Calculated properties

- PdAu4 [C2/m], +1.5% biaxial strain in the (010) plane: PBEsol lattice constant a 9.573 Å, lattice constant b 2.838 Å, lattice constant c 7.058 Å, density 17.94 g/cm³, mean distance to the nearest neighbour 2.830 Å, shortest distance from Pd to its first shell of neighbours 2.829 Å
- AlGa2P3 [Cm, #8]: PBEsol volume 20.2 Å³ per atom
- InSb: r2SCAN (remark: doubtful: so small a gap may close between the k-points) computed band gap 0.02 eV [measured: band gap = 0.17 eV (sphalerite, 300 K, direct)]
- Ni4SiGe3 [Pm, #6], applied [001]–[100] shear of +1.2%: PET-OMat-S (machine-learned potential) energy relative to the unstrained cell 0.598 meV/atom, shear stress 1.219 GPa
- WO3 [P4/nmm, #129]: PBE transverse speed of sound in a polycrystal 3.680 km/s, elastic Debye temperature 500.9 K [measured: WO3 (phase not stated): Debye temperature = 380 K (1 to 55 K, calorimetric, heat capacity)]
- RuMoSi [F-43m, #216]: optB88-vdW volume 16.5 Å³ per atom
- Sn2PtS2Se4, sheet, +1.6% biaxial strain in its plane: HSE06@PBE electron affinity 4.51 eV
- Co2LaBaO6 [P4/mmm, #123], ferromagnetic (001) sheets with alternating magnetization: PBEsol (remark: doubtful) largest spin moment on one atom 1.553 μB
- hexagonal Gd2O2S: MACE-MPA-0 (machine-learned potential) volume 17.3 Å³ per atom [measured: volume = 17.12 Å³/atom (diffraction)]
- AgBP2S6, two-dimensional (2D) nanosheet, biaxially strained in plane by +1.5%: PBEsol+D3 (remark: doubtful: it relaxed to a cell whose proportions differ from the given one's by over 8%) computed band gap 1.13 eV
- tetragonal perovskite RuSrO3 [I4/mcm, #140]: PBEsol formation energy -1.87 eV per atom
- SiGe7 [P3m1, #156]: HSE06 computed band gap 0.62 eV
- Cu2Pt [C2/m, #12], ε_biax = +3% in the (001) plane, all other strains zero: MEAM (force field) energy relative to the unstrained cell 25.04 meV/atom, mean in-plane stress, positive in tension 9.448 GPa
- Nb2Ta3C5 [Cm, #8]: optB88-vdW density of states within about 0.2 eV of the Fermi level 0.794 states/eV per atom
- Al3In2Sc3N8 [C2/m, #12], ordered C2/m structure with 67% unlike-atom pairs: PBEsol computed band gap 1.20 eV
- Ge5Si3 [R3m, #160], +2.25% axial strain in the [0001] direction: LAK mean electron effective mass 0.17 electron masses